Calculated properties

Compound  Symmetry  System  Functional  Remark  Result  measured
Zr₂TiCo₆Ge₃  Immm  -  PET-OMat-S (machine-learned potential)  -  Hill shear modulus 53.48 GPa; Hill-averaged Young's modulus 144.9 GPa; maximum zone-centre phonon frequency ω_max of the modelled cell 259.3 cm-1; ΔE_mix vs. Fm-3m TiCo₂Ge and Fm-3m ZrCo₂Ge 4.768 meV per atom; Poisson's ratio from the Hill-averaged bulk and shear moduli 0.355; polycrystalline longitudinal elastic wave velocity vl 5.373 km s⁻¹  -
SrCu₄Ag  F-43m  -  PET-MAD-S 1.6 (machine-learned potential)  -  Hill shear modulus 25.81 GPa; Hill-averaged Young's modulus 69.23 GPa; elastic tensor component C11 104.6 GPa; elastic tensor component C12 56.68 GPa; elastic tensor component C44 27.12 GPa; Poisson's ratio from the Hill-averaged bulk and shear moduli 0.341  -
MnIrRhSn  Pmmm  -  MACE-MPA-0 (machine-learned potential)  not the ground state  Hill shear modulus 62.23 GPa; Hill-averaged Young's modulus 168.7 GPa; Poisson's ratio from the Hill-averaged bulk and shear moduli 0.356; polycrystalline longitudinal elastic wave velocity vl 4.724 km s⁻¹; transverse sound velocity vt of the polycrystalline aggregate 2.236 km s⁻¹; θD^el 299.6 K  -
Cu₂GaBTeSe₃  P1  -  PET-MAD-S 1.6 (machine-learned potential)  -  Hill shear modulus 34.50 GPa; Hill-averaged Young's modulus 88.63 GPa; maximum zone-centre phonon frequency ω_max of the modelled cell 513.9 cm-1; ΔE_mix vs. I-4 Cu₂GaBSe₄ and I-4 Cu₂GaBTe₄ 15.38 meV per atom; Poisson's ratio from the Hill-averaged bulk and shear moduli 0.284; polycrystalline longitudinal elastic wave velocity vl 4.453 km s⁻¹  -
KNa₂Au₃Sb₂  R-3m  -  PET-OMAD-S (machine-learned potential)  -  Hill shear modulus 14.52 GPa; Hill-averaged Young's modulus 37.44 GPa; elastic tensor component C11 49.63 GPa; elastic tensor component C12 23.37 GPa; elastic tensor component C13 19.90 GPa; elastic tensor component C33 42.13 GPa  -
MgHfBi  P4/nmm  -  PET-OMat-S (machine-learned potential)  -  Hill shear modulus 22.88 GPa; Hill-averaged Young's modulus 60.93 GPa; elastic tensor component C11 94.45 GPa; elastic tensor component C12 66.89 GPa; elastic tensor component C13 25.51 GPa; elastic tensor component C33 119.5 GPa  -
SrPtZn  P6₃/mmc  -  SevenNet-l3i5 (machine-learned potential)  -  Hill shear modulus 15.90 GPa; Hill-averaged Young's modulus 43.80 GPa; elastic tensor component C11 104.6 GPa; elastic tensor component C12 78.84 GPa; elastic tensor component C13 49.41 GPa; elastic tensor component C33 51.11 GPa  -
cubic SrF₂  -  relaxed from the fluorite structure  r2SCAN  -  Hill shear modulus 35.31 GPa; Hill-averaged Young's modulus 91.63 GPa; elastic tensor component C11 127.7 GPa; elastic tensor component C12 49.13 GPa; elastic tensor component C44 32.88 GPa; Poisson's ratio from the Hill-averaged bulk and shear moduli 0.297  shear modulus = 34.95 GPa (fluorite, 298 K, Hill average of single-crystal constants, ultrasonic pulse), Young's modulus = 90 GPa, C11 = 121.6 GPa (300 K, ultrasonic pulse-echo), C12 = 45 GPa, C44 = 29.93 GPa (300 K, ultrasonic pulse-echo), Poisson's ratio = 0.29 (cubic, 293 K, polycrystal average from single-crystal data)